Computed values

At the revPBE level, Cd$_{2}$K$_{4}$CS$_{2}$ (P4/mmm, no. 123) shows a density of states within about 0.2 eV of the Fermi level of 0.572 states/eV per atom.
According to r²SCAN+SOC, InAgTi$_{2}$ (P4mm, no. 99) (remark: doubtful: it includes the strain energy of another functional's geometry) has a formation energy of -0.02 eV per atom.
According to PBE, LaAsTe$_{3}$ (P2$_{1}$/m, no. 11) (-1.5% axial strain in the [100] direction) has an energy relative to the unstrained cell of 2.034 meV/atom and a uniaxial stress, positive in tension of -1.410 GPa.
At the PBEsol level, bismuth ferrite (R3c, no. 161) shows a density of states within about 0.2 eV of the Fermi level of 0.642 states/eV per atom, a spin polarisation near the Fermi level of -65.08 % and a largest spin moment on one atom of 2.376 μB. When it is measured, the ordered moment is 3.9 μB (for Fe, give or take 0.2, including the spin that spreads onto neighbouring oxygen, at 5 K, by inelastic neutron scattering, on a single crystal).
According to rVV10, ordered W$_{0.75}$Mo$_{0.25}$Te$_{2}$ (P$\bar{6}$m2, no. 187) has a shear modulus (Hill average) of 28.30 GPa, a Young's modulus (Hill average) of 68.93 GPa, an elastic constant C11 of 119.3 GPa, an elastic constant C12 of 27.55 GPa and an elastic constant C13 of 14.24 GPa.
According to GW (G₀W₀@PBE), MgF2 (Pa-3) has a calculated band gap of 10.86 eV. Measurements on MgF2 (P42/mnm) find a band gap of 12.2 eV.
According to PET-MAD-S 1.6 (machine-learned potential), calcium hydride (Fm$\bar{3}$m, no. 225) has a shear modulus (Hill average) of 30.54 GPa, a Young's modulus (Hill average) of 73.93 GPa, an elastic constant C11 of 85.08 GPa, an elastic constant C12 of 21.29 GPa and an elastic constant C44 of 29.66 GPa.
According to PBEsol, YAlPb (Cmcm) has a formation energy of -0.40 eV per atom.